First-principles data

The (010) surface of TaWSi4 (Cmmm) (8.0 Å film) was studied in r2SCAN+SOC (remark: doubtful: it includes the strain energy of another functional's geometry), where its E_surf equals 2.27 J/m2. A two-dimensional structure of Hf₂Zr₂S₄Te₃Se was studied in PBEsol, where its workfunction equals 5.14 eV. Within vdW-DF-cx, the Sc₂S₃(010) surface (C2/m, No. 12) (film thickness 16.4 Å) is found to have an ionisation energy of 5.25 eV. 3C-AlN was studied in HSE06, where its calculated direct gap E_g,dir equals 5.444 eV. As measured, AlN (F-43m) has a smallest direct gap of 5.93 eV (film, spectroscopic ellipsometry). A carbon substitutional on nitrogen (next to 3 Si) in Hf₃Si₃N₈ (R3, No. 146) (1 out of 16) was studied in HSE06@PBE, where its calculated HOMO-LUMO gap equals 2.236 eV, its total spin magnetic moment of the cell equals 1 Bohr magnetons and its largest local magnetic moment (spin contribution) equals 0.233 Bohr magnetons. A carbon substitutional on germanium in a sheet of GeSe (+0.75% in-plane biaxial strain, 1 in 16 substituted) was studied in LDA, where its ionisation energy equals 5.29 eV. Within PBE, the ordered ZnS₀.₅Se₀.₅(112̄0) surface (R3m, No. 160) (film thickness 3.9 Å) is found to have an ionisation energy of 5.89 eV. A sheet of SiGeAsP was studied in RPBE (remark: doubtful: it includes the strain energy of another functional's geometry), where its E_mix (reference: Ge₂AsP and Si₂AsP sheets of the same type) equals 7.073 meV per atom. A sheet of BAs (Fmm2) (2 layers) was studied in HSE06 (remark: doubtful: the cell's symmetry or starting geometry may have kept it from a lower structure), where its calculated direct gap E_g,dir equals 1.019 eV. In experiments on bulk BAs (zinc blende, F-43m), the smallest direct gap is 4.12 eV (300 K, spectroscopic ellipsometry). Within HSEsol, the NaCl(110) surface (film thickness 9.9 Å) is found to have a calculated electronic band gap of 5.58 eV. When bulk NaCl (Fm-3m) is measured, the band gap is 8.7 eV (single crystal, direct). Zr₃Cu₂Au₂Pb₂ (Amm2, No. 38) was studied in PBEsol (remark: doubtful: the cell and its end members may not have kept one structure), where its alloy formation enthalpy from the P6̄2m parent compounds Zr₃Cu₄Pb₂ and Zr₃Au₄Pb₂ equals -8.238 meV per atom. Within PBE, CuInS₂ (P6₃/mmc, No. 194) is found to have a lattice constant a of 3.939 Å and a lattice constant c of 14.05 Å. A two-dimensional structure of 2H-SnS₂ (4-layer slab) was studied in LDA, where its EA equals 5.44 eV. As measured, SnS2 (P-3m1) has an electron affinity of 4.16 eV (single crystal, 300 K, slight surface contamination, possible band bending, XPS and IPES). A carbon substitutional on nitrogen (site 3 of 3) in Y₂ScIn₃N₆ (C2, No. 5) (with 16.7% carbon) was studied in HSE06, where its calculated largest eigenvalue gap in the neighborhood of the Fermi level equals 0.860 eV, its calculated HOMO-LUMO gap equals 0.373 eV, its total spin magnetic moment of the cell equals 1 Bohr magnetons and its largest local magnetic moment (spin contribution) equals 0.363 Bohr magnetons. Within PBEsol+D3(BJ), SnSSe (C2/m) (remark: doubtful) is found to have a hole effective mass m_h* harmonically averaged over directions of 0.709 m0. Within PBE, marcasite-type RuSb2 (Pnnm) is found to have an atomic volume of 21.8 A^3/atom. When it is measured, the volume is 21.05 Å³/atom (diffraction). the CdSb(001) surface (Pbca, No. 61) (film thickness 17.1 Å) was studied in WC, where its E_surf equals 0.35 J/m2. the ordered Zr₀.₅Ti₀.₅Si₂(110) surface (F222, No. 22) (film thickness 4.3 Å) was studied in PBE (remark: doubtful: it includes the strain energy of another functional's geometry), where its E_surf equals 1.83 J/m2. Within HSE06@PBE, Al₃As₂Sb (Imm2, No. 44) is found to have a calculated largest eigenvalue gap in the neighborhood of the Fermi level of 1.626 eV and a calculated HOMO-LUMO gap of 1.626 eV. The (11-20) surface of ZnSiN2 (R3m) (6.1 Å film) was studied in PBEsol, where its mean distance to the closest neighbouring atom equals 1.749 Å, its slab thickness between the outermost nuclei equals 5.270 Å and its minimum interatomic distance equals 1.641 Å. the B2 NiAl(110) surface (Pm3̄m, No. 221) (film thickness 12.2 Å) was studied in PBE, where its DOS near E_F (about ±0.2 eV) equals 0.448 states/eV per atom. A hafnium substitutional on tantalum in ordered Ta₀.₅Nb₀.₅Co₂ (F4̄3m, No. 216) (1 out of 4) was studied in LDA, where its DOS near E_F (about ±0.4 eV) equals 1.443 states/eV per atom. A two-dimensional structure of ZrSnS₄ (P2/m, No. 10) (2-layer slab) was studied in optB88-vdW, where its ionisation energy equals 6.65 eV. The (101) surface of ThCr2Si2-type BaRh2As2 (I4/mmm) (11.5 Å film) was studied in PBEsol, where its mean distance to the closest neighbouring atom equals 2.568 Å, its slab thickness between the outermost nuclei equals 10.51 Å and its minimum interatomic distance equals 2.348 Å.